Simulation summary

crystal; space group; case; functional; result; experiment
Zr₂TaNbGe₂; Immm; (001) biaxial strain, ε = +2.4%; r2SCAN; "energy relative to the unstrained cell 20.06 meV/atom; mean in-plane stress, positive in tension 6.904 GPa"; -
Cd₆Au; R3̄; -; HSE06; formation energy -0.1 eV per atom; -
EuNiGa₆; P4/mmm; -; HSE06; "density of states within about 0.2 eV of the Fermi level 0.242 states/eV per atom; shear modulus (Hill average) 40.80 GPa; Young's modulus (Hill average) 103.5 GPa; elastic constant C11 139.1 GPa; elastic constant C12 27.29 GPa; elastic constant C13 47.35 GPa"; -
RuCo₂Ni₂; C2/m; -; PET-OMat-S (machine-learned potential); "shear modulus (Hill average) 97.59 GPa; Young's modulus (Hill average) 245.7 GPa; Poisson's ratio (Hill average) 0.259; longitudinal speed of sound in a polycrystal 5.551 km/s; transverse speed of sound in a polycrystal 3.167 km/s; elastic Debye temperature 464.5 K"; -
MnPdSeS₃; Cm; -; HSE06; calculated band gap 0.0 eV; -
Ti₂VMoS₈; Pmm2; -; r2SCAN+rVV10; formation energy -1.2 eV per atom; -
2H-niobium ditelluride; -; -; r2SCAN+D3(BJ); "density 7.085 g/cm³; mean distance to the nearest neighbour 2.797 Å; lattice constant a 3.681 Å; lattice constant c 13.91 Å; mean distance from the Nb site to its 6 nearest neighbours 2.797 Å"; NbTe2 (hexagonal): density 7.6 g/cm³ (298 K)
Gd₆CoTe₂; P6̄2m; -; PBEsol; formation energy -0.7 eV per atom; -
HfFe₆Ge₆; P6/mmm; -; BLYP; "density of states within about 0.4 eV of the Fermi level 0.928 states/eV per atom; spin polarisation near the Fermi level -28.70 %; largest spin moment on one atom 1.651 μB"; ordered moment 1.9 μB (for Fe, at a low temperature, by neutron diffraction, on a powder)
BaCdPCl; R3m; -; PET-MAD-S 1.6 (machine-learned potential); formation energy -1.4 eV per atom; -
C6H6O7; P212121; at 1.5 GPa; HSE06+D3(BJ); "calculated smallest direct gap 6.226 eV; hole mass (harmonic mean over directions) 7.320 m_e"; -
Y₂CoCuO₆; R3̄; -; PET-OMat-S (machine-learned potential); volume 11 Å³ per atom; -